DFT results

1. Y4AsBiSb2 (space group Cmmm, orthorhombic), biaxially strained by -2.4% in the (001) plane: MACE-MPA-0 (machine-learned potential) cell volume per atom 28.2 Å^3/atom
2. In4NP2As (space group R3m), at 4 GPa: GFN1-xTB (tight binding) cell volume per atom 23.1 Å^3/atom
3. ZrTiAs (space group I4/mmm, tetragonal), 5 GPa: MACE-MPA-0 (machine-learned potential) cell volume per atom 17.1 Å^3/atom
4. RbKAuAs (space group Ama2, orthorhombic): r2SCAN cell volume per atom 31.3 Å^3/atom
5. Hf2GaBi3 (space group P-4m2, tetragonal), biaxially strained by -4.5% in the (001) plane: r2SCAN+SOC cell volume per atom 22.6 Å^3/atom
6. ordered Hg0.25Zn0.75Se (space group P-43m, cubic): PBEsol cell volume per atom 23.8 Å^3/atom
7. B3As2Sb (space group I-4m2, tetragonal), 2.5 GPa: r2SCAN cell volume per atom 14.9 Å^3/atom
8. NaAgF2 (space group P2_1/m, monoclinic), ε_[100] = +2%, uniaxial: r2SCAN+D3(BJ) cell volume per atom 13.2 Å^3/atom
9. SrAg4Sb2 (space group R-3m, rhombohedral), ε_[11-20] = +2%, uniaxial: r2SCAN cell volume per atom 23.7 Å^3/atom [experimental value: unstrained SrAg4Sb2 (R-3m): volume 23.19 Å³/atom (295 K, diffraction)]
10. CaMg2Ag2 (space group I4/mmm, tetragonal), biaxially strained by -1% in the (100) plane: PBEsol cell volume per atom 22.6 Å^3/atom
11. LaIn2AuO6 (space group P-1): HSE06 cell volume per atom 13.8 Å^3/atom
12. NbMoS3Se (space group P3m1, trigonal), ε_[11-20] = -0.75%, uniaxial: rVV10 cell volume per atom 19.9 Å^3/atom
13. MgCd2ZnSO3 (space group Pm, monoclinic), ε_[010] = +0.8%, uniaxial: r2SCAN cell volume per atom 15.8 Å^3/atom
14. BaCaSnO4 (space group Cmcm): HSE06 cell volume per atom 15.0 Å^3/atom
15. N (space group P6_3/mmc, hexagonal), 1.5 GPa: rev-vdW-DF2 cell volume per atom 17.2 Å^3/atom
16. normal spinel MgAl2O4, biaxially strained by -1.6% in the (111) plane: rigid-ion Morse (force field) cell volume per atom 9.2 Å^3/atom [experimental value: unstrained MgAl2O4 (Fd-3m): volume 9.45 Å³/atom (diffraction)]
17. TaNiSi (space group F-43m), +2% biaxial strain in the (001) plane: r2SCAN+rVV10 cell volume per atom 15.1 Å^3/atom
18. W3MoSe8 (space group P-6m2), +2.4% biaxial strain in the (0001) plane: GFN1-xTB (tight binding) (remark: doubtful: it relaxed to a cell whose proportions differ from the given one's by over 8%) cell volume per atom 19.8 Å^3/atom
19. Ti2HfBi (space group P4/mmm): PET-OMat-S (machine-learned potential) cell volume per atom 20.3 Å^3/atom
20. Cd2MgS2Te (space group Imm2, orthorhombic): r2SCAN cell volume per atom 27.6 Å^3/atom
21. Ca3N2 (space group P-3m1), +2.4% biaxial strain in the (10-10) plane: TPSSh cell volume per atom 17.8 Å^3/atom
22. WPd3 (space group P6_3/mmc, hexagonal): vdW-DF3-opt2 cell volume per atom 14.9 Å^3/atom
23. Ca2SiAl (space group Cmcm, orthorhombic): r2SCAN cell volume per atom 23.3 Å^3/atom
24. LaYV2O8 (space group I-4m2, tetragonal), 12 GPa: r2SCAN cell volume per atom 13.2 Å^3/atom
25. Ni2B (space group I4/mcm, tetragonal), biaxially strained by +2% in the (001) plane: HSE06 cell volume per atom 8.7 Å^3/atom [experimental value: unstrained Ni2B (I4/mcm): volume 8.82 Å³/atom (diffraction)]
26. MnP-type PtSi, ε_[001] = +1%, uniaxial: HSE06 cell volume per atom 15.0 Å^3/atom [experimental value: unstrained PtSi (Pnma): volume 14.79 Å³/atom (diffraction)]
27. CrS2 (space group Pa-3): MACE-MPA-0 (machine-learned potential) cell volume per atom 15.9 Å^3/atom
28. BiSbTe3 (space group P2/m, monoclinic): LDA cell volume per atom 31.9 Å^3/atom
29. LiBaSeH (space group P4/nmm, tetragonal): PBEsol cell volume per atom 22.2 Å^3/atom
30. TiPt3S3Se5 (space group Pm, monoclinic): r2SCAN+D3(BJ) cell volume per atom 20.9 Å^3/atom
31. Mg2Pb4S3Se3 (space group Cm): r2SCAN cell volume per atom 25.0 Å^3/atom
32. CoIrAg (space group I4mm, tetragonal): r2SCAN cell volume per atom 14.4 Å^3/atom